Computed values

At the r2SCAN meta-GGA level, CaPb7 (Fm-3m) shows an average volume per atom of 31 Å³ per atom.
According to r2SCAN meta-GGA, rhombohedral Ti₁₅RuS₃₂ (R-3m, No. 166) has an average volume per atom of 20 Å³ per atom.
According to r²SCAN+rVV10, hexagonal ordered Sc₁.₅Ga₀.₅N (P6₃/mmc, No. 194) has an average volume per atom of 14 Å³ per atom.
According to r2SCAN meta-GGA, triclinic Rb₂Ga₂B₂P₄O₁₆(OH)₂ (P1, No. 1) has an average volume per atom of 12 Å³ per atom. In experiments on Rb2Ga2B2P4O16(OH)2 (P21/c), the volume is 12.10 Å³/atom (295 K, diffraction).
At the r2SCAN meta-GGA level, BaRuB (P4/nmm) shows an average volume per atom of 26 Å³ per atom.
At the r²SCAN+rVV10 level, tetragonal Ca₂Au₂Hg (P4/mbm, No. 127) shows an average volume per atom of 24 Å³ per atom.
At the r²SCAN+rVV10 level, rhombohedral ordered Mg₀.₅Hg₀.₅Te₀.₅Se₀.₅ (R3m, No. 160) shows an average volume per atom of 30 Å³ per atom.
According to r2SCAN meta-GGA, BaAg2CuV2O8 (P-1) has an average volume per atom of 14 Å³ per atom.
According to r2SCAN meta-GGA, half-Heusler MgNiBi (F-43m) has an average volume per atom of 20 Å³ per atom.
According to r²SCAN+rVV10, monoclinic Cu₃AsTe₄ (Cm, No. 8) has an average volume per atom of 26 Å³ per atom.
According to r²SCAN+rVV10, NaCl-type SnTe has an average volume per atom of 32 Å³ per atom. As measured, it has a volume of 31.11 Å³/atom (diffraction).
At the r2SCAN meta-GGA level, tetragonal Pr₂NdSi₂ (P4/mbm, No. 127) shows an average volume per atom of 27 Å³ per atom.
According to r²SCAN+rVV10, monoclinic LaSc₃Te₆ (P2₁/m, No. 11) has an average volume per atom of 30 Å³ per atom.
At the r2SCAN meta-GGA level, Bi15Sc16WO48 (R3) shows an average volume per atom of 14 Å³ per atom.
At the r²SCAN+rVV10 level, tetragonal Na₂HgSnTe₄ (I-4, No. 82) shows an average volume per atom of 37 Å³ per atom.
At the r2SCAN meta-GGA level, Ti₃AlC₂ MAX phase shows an average volume per atom of 13 Å³ per atom.
At the r2SCAN meta-GGA level, LiNdTiO4 (P4/nmm) shows an average volume per atom of 12 Å³ per atom.
According to r2SCAN meta-GGA, orthorhombic Rh₅Ge₃ (Pbam, No. 55) has an average volume per atom of 14 Å³ per atom.
According to DFT-LDA, YHfN2 (R-3m) has an average volume per atom of 12 Å³ per atom.
According to r2SCAN meta-GGA, monoclinic Hf₃Zr₂Al₂Si₂ (P2₁/c, No. 14) has an average volume per atom of 19 Å³ per atom.
At the r2SCAN meta-GGA level, FeCoSn4 (I422) shows an average volume per atom of 19 Å³ per atom.
At the r2SCAN meta-GGA level, tetragonal Fe₂Co₂Al₇ (I4/mmm, No. 139) shows an average volume per atom of 12 Å³ per atom.
According to r²SCAN+rVV10, orthorhombic K₂Pd₃S₄ (Fddd, No. 70) has an average volume per atom of 23 Å³ per atom.
According to HSE06 hybrid DFT, kesterite Cu₂BeSnS₄ has an average volume per atom of 19 Å³ per atom.
At the r2SCAN meta-GGA level, Mn13Si2 (P-1) shows an average volume per atom of 13 Å³ per atom.
According to r2SCAN meta-GGA, monoclinic GaV₃O₉ (C2/c, No. 15) has an average volume per atom of 15 Å³ per atom.
According to PBE0, Ruddlesden-Popper Sr₂TiO₄ has an average volume per atom of 13 Å³ per atom. Experiment gives Sr2TiO4 (I4/mmm) a volume of 13.58 Å³/atom (diffraction).
At the r2SCAN meta-GGA level, orthorhombic Ti₆GaSn (Amm2, No. 38) (no spin) shows an average volume per atom of 17 Å³ per atom.
At the DFT (PBEsol) level, orthorhombic TiIrGe (Ima2, No. 46) shows an average volume per atom of 15 Å³ per atom.
At the r²SCAN+U level, ZnCoAl4O8 (F-43m) shows an average volume per atom of 9 Å³ per atom.
According to r2SCAN meta-GGA, monoclinic Lu₂RuSn₂ (C2/m, No. 12) has an average volume per atom of 23 Å³ per atom.
At the r2SCAN meta-GGA level, orthorhombic Pd₃S (Cmcm, No. 63) shows an average volume per atom of 16 Å³ per atom.